Simulation summary

Q: What does PBEsol give for potassium tetratitanate (space group C2/m)?
A: The V/N is 13.2 Å3/atom.

Task: estimate the RPA@r2SCAN result for PbB2ZrO6 (space group R-3).
Answer: heat of formation -2.69 eV atom⁻¹

Q: What does PBEsol give for Fe2Te3 (space group R-3)?
A: The crystal density is 8.254 g/cc, the mean nearest-neighbor separation is 2.524 angstrom, the lattice constant a is 6.604 angstrom, the unit-cell parameter c is 15.81 angstrom and the average Te-site bond length (4 nearest neighbors) is 2.578 angstrom.

Q: What does MS2 give for body-centered cubic elemental lead?
A: The density of electronic states g(E) within roughly 0.2 eV on either side of the Fermi level is 0.587 states/eV per atom and the mean Fermi velocity ⟨vF⟩ is 13.40 10⁵ m/s.

Q: What does PBEsol give for Gd2S2Te (space group I4/mmm)?
A: The V/N is 26.2 Å3/atom.

Task: estimate the MACE-MPA-0 (machine-learned potential) result for NdBiSbO4Cl (space group I4/mmm) (remark: without LO-TO splitting).
Answer: top zone-centre optical mode 531 cm-1

Task: estimate the PBEsol result for IrRh6Zn (space group P4/mmm).
Answer: frequency of the lowest Γ-point optical mode (negative values denote imaginary frequencies) 127.3 cm-1

Q: What does PBEsol give for Rh2Au (space group P-3m1)?
A: The heat of formation is 0.13 eV atom⁻¹.

Q: What does HSE06+BSE give for SrSnF6 (space group R-3m)?
A: The electron–hole binding energy of the lowest direct excitonic state is 1.856 eV, the energy of the first bright exciton is 5.945 eV and the n(589 nm) with excitonic effects is 1.571.

Q: What does rev-vdW-DF2 give for GaSeBr7 (space group Pc) (-1% [100] uniaxial strain)?
A: The V/N is 33.3 Å3/atom.
Experiment gives unstrained GaSeBr7 (Pc) a volume of 33.69 Å³/atom (208 K, diffraction).

Task: estimate the r²SCAN result for Cu2PbSeS2 (space group Cc) (fixed Cu2GeSeS2 cell).
Answer: Debye temperature from elastic constants 182.0 K

Q: What does r²SCAN give for Al2In4SbPAs4 (space group Cm)?
A: The computed energy band gap is 0.69 eV.

Q: What does PBEsol give for In4Al3N2P5 (space group R3m)?
A: The V/N is 20.1 Å3/atom.

Q: What does PBEsol give for FePd3 (space group Pmmn) (spins 90° spiral)?
A: The mean nearest-neighbor separation is 2.685 angstrom.

Task: estimate the PBEsol result for Ga2AlSb2P (space group Imm2) (remark: doubtful).
Answer: static k value 15.8

Q: What does PBEsol give for Cd5HgS5Se (space group Cm)?
A: The heat of formation is -0.53 eV atom⁻¹.